Computed values

ThNBr (P4/nmm) / r2SCAN meta-GGA / V/N: 22.5 Å³/atom
ZnRh$_2$Ba$_2$ (#166) / HSE06 hybrid DFT / V/N: 33.7 Å³/atom
Ti$_3$Te (#63) / MACE-MPA-0 (machine-learned potential) / V/N: 18.2 Å³/atom
Au$_2$ZnF$_8$ (#12) / r2SCAN+rVV10 / V/N: 13.4 Å³/atom [experimental value: Au2ZnF8 (P21/c): volume 14.07 Å³/atom (diffraction)]
In$_2$YKCl$_6$ (#146) / DFT-LDA (remark: doubtful: it relaxed to a cell whose proportions differ from the given one's by over 8%) / V/N: 28.6 Å³/atom
Sn$_2$IrCo$_3$Sc$_6$ (#107) / DFT (PBEsol) / V/N: 17.4 Å³/atom
Lu$_3$MgO (#221) / HSE06 hybrid DFT / V/N: 21.0 Å³/atom
In$_2$TaTi$_3$ (#123), 7.5 GPa / LAK / V/N: 18.3 Å³/atom
AlGaNP (#156) / r2SCAN meta-GGA / V/N: 15.5 Å³/atom
PbIn (#123) / TPSS / V/N: 28.6 Å³/atom
Al2TeSe4 (I4/m), +1% biaxial strain in the (001) plane / DFT (PBEsol) / V/N: 25.5 Å³/atom
SnSi$_5$ (#119), uniaxial strain ε = +3.6% along [110] / GFN1-xTB (tight binding) / V/N: 23.7 Å³/atom
Ag2Al2STeSe2 (C2) / PET-MAD-S 1.6 (machine-learned potential) / V/N: 25.1 Å³/atom
GaAgZr (#216) / PET-OMat-S (machine-learned potential) / V/N: 20.8 Å³/atom
diamond (C), +1.2% equibiaxial strain in (110) / SCC-DFTB (tight binding) / V/N: 5.8 Å³/atom [experimental value: unstrained C (Fd-3m): volume 5.67 Å³/atom (303 K, diffraction)]
SrAg$_4$P$_2$ (#166) / r2SCAN+SOC / V/N: 19.9 Å³/atom
AgIrCa$_2$N (#123) / DFT (PBEsol) / V/N: 18.7 Å³/atom
wurtzite ZnS (P63mc), +1.2% uniaxial strain along [11-20] / DFT-LDA / V/N: 19.1 Å³/atom [experimental value: unstrained ZnS (P63mc): volume 19.81 Å³/atom (diffraction)]
ZnHg$_2$SeTe$_2$ (#119) / r2SCAN meta-GGA / V/N: 31.1 Å³/atom
Pd2CuIn (P4/mmm) / r2SCAN meta-GGA / V/N: 15.3 Å³/atom
AlSiS3 (P-31m) / HSE06+D3 / V/N: 19.9 Å³/atom
ZnSnP2 (P-4m2), at 8 GPa / DFT (PBEsol) / V/N: 20.4 Å³/atom
AuTiZr$_2$ (#131) / r2SCAN meta-GGA / V/N: 19.5 Å³/atom
TaGaO$_4$ (#30) / DFT (PBEsol) / V/N: 10.6 Å³/atom